Computed values

## orthorhombic SnGeO4 [Cmmm, orthorhombic]
PBE results
remark: without LO-TO splitting
highest zone-center phonon: 744 cm⁻¹

## orthorhombic TiMnCo intermetallic [Imma, orthorhombic]
SevenNet-0 (machine-learned potential) results
remark: without LO-TO splitting
highest zone-center phonon: 356 cm⁻¹

## tetragonal scandium indium nitride (ScInN2) [P4/mmm, tetragonal], -2% uniaxial strain along [110]
PBEsol results
remark: without LO-TO splitting
highest zone-center phonon: 500 cm⁻¹

## rutile-type BeF2 [P42/mnm]
PBE results
remark: without LO-TO splitting
highest zone-center phonon: 723 cm⁻¹

## trigonal FeMoPAs [P3m1, trigonal]
MACE-MPA-0 (machine-learned potential) results
remark: without LO-TO splitting
highest zone-center phonon: 312 cm⁻¹

## monoclinic strontium iridium sulfide (Sr3Ir2S7) [C2/m, monoclinic]
PET-OMat-S (machine-learned potential) results
remark: without LO-TO splitting
highest zone-center phonon: 377 cm⁻¹

## cubic zirconium titanate [F-43m, cubic]
PBEsol results
remark: without LO-TO splitting
highest zone-center phonon: 972 cm⁻¹
observed: ZrTiO4 (alloy, Pbcn): highest zone-centre phonon = 799 cm⁻¹ (Raman spectroscopy)

## monoclinic potassium lithium manganese oxide (KLiMn3O6) [C2, monoclinic]
SevenNet-0+D3(BJ) (machine-learned potential) results
remark: without LO-TO splitting
highest zone-center phonon: 582 cm⁻¹

## rhombohedral InGaSeTe [R3m, rhombohedral], -3% biaxial strain in the (0001) plane
PET-OMAD-S+D3(BJ) (machine-learned potential) results
remark: without LO-TO splitting
highest zone-center phonon: 266 cm⁻¹

## Ti2PtNiGe2 [P-4m2]
SevenNet-l3i5+D3(BJ) (machine-learned potential) results
remark: without LO-TO splitting
highest zone-center phonon: 291 cm⁻¹

## orthorhombic cesium copper chloride (CsCuCl2) [Cmcm, orthorhombic]
PET-MAD-S 1.6 (machine-learned potential) results
remark: without LO-TO splitting
highest zone-center phonon: 262 cm⁻¹

## IrNbS [Pmn21]
PET-MAD-S 1.6+D3(BJ) (machine-learned potential) results
remark: without LO-TO splitting
highest zone-center phonon: 388 cm⁻¹

## LiNbTeO6 [R3]
PBE results
remark: without LO-TO splitting
highest zone-center phonon: 845 cm⁻¹

## orthorhombic NiSn intermetallic [Pnma, orthorhombic], -0.75% uniaxial strain along [001]
PBEsol results
remark: without LO-TO splitting
highest zone-center phonon: 222 cm⁻¹

## tetragonal barium indium vanadium oxide (Ba2InVO6) [P4/mmm, tetragonal]
PET-OMAD-S (machine-learned potential) results
remark: without LO-TO splitting
highest zone-center phonon: 735 cm⁻¹

## tetragonal indium lithium oxide (InLiO) [P4/mmm, tetragonal], +1.5% biaxial strain in the (001) plane
PBEsol results
remark: without LO-TO splitting
highest zone-center phonon: 363 cm⁻¹